DFT results

crystal & symmetry & system & functional & V/N [Å³/atom] & expt. \\
\hline
WSi₂C₃ & No. 119 & - & PBEsol & 11.2 & - \\
B2 ruthenium aluminide & No. 221 & - & PBE & 13.5 & volume 13.39 Å³/atom (diffraction) \\
Cs₂RbBiCl₆ & No. 225 & - & PET-OMat-S+D3(BJ) (machine-learned potential) & 38.4 & - \\
D022-TiGa₃ & - & -0.5% isotropic strain within the (001) plane & SevenNet-l3i5 (machine-learned potential) & 15.9 & unstrained TiGa3 (I4/mmm): volume 15.67 Å³/atom (diffraction) \\
CaNiCl₃ & No. 221 & - & PBEsol & 19.5 & - \\
CaC₆ & No. 221 & - & PBEsol & 8.6 & - \\
zinc-blende InP & F-43m & at 2 GPa & GFN1-xTB (tight binding) & 25.9 & InP (F-43m) at ambient pressure: volume 25.03 Å³/atom (diffraction) \\
NbGa3 & I4/mmm & - & LDA & 15.1 & volume 15.69 Å³/atom (diffraction) \\
BP & Fm-3m & - & PBEsol & 9.9 & BP (F-43m): volume 11.77 Å³/atom (diffraction) \\
NaPb & No. 123 & - & PBEsol & 27.5 & NaPb (I41/acd): volume 31.04 Å³/atom (diffraction) \\
C15 ZrMo₂ & No. 227 & +1.2% isotropic strain within the (001) plane & PBEsol & 18.0 & unstrained ZrMo2 (Fd-3m): volume 18.15 Å³/atom (diffraction) \\
L12 TiPd₃ & - & +0.8% uniaxial strain parallel to [001] & r²SCAN & 14.8 & unstrained TiPd3 (Pm-3m): volume 13.94 Å³/atom (diffraction) \\
AgCuAl₂ & No. 10 & - & LDA & 14.4 & - \\
CaPt5 & P6/mmm & - & r²SCAN & 18.1 & - \\
WGeSi & No. 107 & - & PET-OMAD-S (machine-learned potential) & 14.1 & - \\
L12 ScPt₃ & No. 221 & +4.5% uniaxial strain parallel to [001] & PET-MAD-S 1.6 (machine-learned potential) & 16.1 & unstrained ScPt3 (Pm-3m): volume 15.45 Å³/atom (diffraction) \\
Ti₂AlB₆ & No. 166 & - & PBEsol & 8.4 & - \\
CdZn₂Sb₂ & No. 164 & - & PET-OMAD-S (machine-learned potential) & 23.3 & - \\
BAlP₂ & No. 115 & - & PBEsol & 15.7 & - \\
half-Heusler ScNiSb & - & - & LDA & 17.7 & - \\
β-PdCu & - & +1.2% isotropic strain within the (001) plane & MEAM (force field) & 12.7 & unstrained PdCu (Pm-3m): volume 13.34 Å³/atom (diffraction) \\
TiLi2Al & Fm-3m & - & r²SCAN & 14.7 & - \\
zinc selenide (ZnSe) & - & - & PBEsol & 22.4 & volume 22.55 Å³/atom (diffraction) \\
lithium azide (LiN₃) & No. 166 & - & r²SCAN & 10.8 & - \\
γ-TiAl & P4/mmm & - & PBEsol & 15.8 & - \\
platinum(II) sulfide (PtS) & No. 131 & -1.5% uniaxial strain parallel to [001] & LDA & 18.0 & unstrained PtS (P42/mmc): volume 18.36 Å³/atom (diffraction) \\
zinc oxide (ZnO) & - & +0.8% isotropic strain within the (0001) plane & PET-MAD-S 1.6 (machine-learned potential) & 11.9 & unstrained ZnO (P63mc): volume 11.90 Å³/atom (298 K, diffraction) \\
rutile HfO2 & P42/mnm & - & PBEsol & 12.3 & HfO2 (P21/c): volume 11.53 Å³/atom (diffraction) \\
Mg2Si & Fm-3m & - & PET-OMAD-S (machine-learned potential) & 21.1 & volume 21.22 Å³/atom (diffraction) \\
MgCdS₂ & No. 156 & - & PBEsol & 23.7 & - \\
CuAu-type InGaP₂ & - & +1% isotropic strain within the (001) plane & LDA & 22.6 & - \\
B2 cesium bromide & - & under 2 GPa & PET-OMAD-S (machine-learned potential) & 34.4 & - \\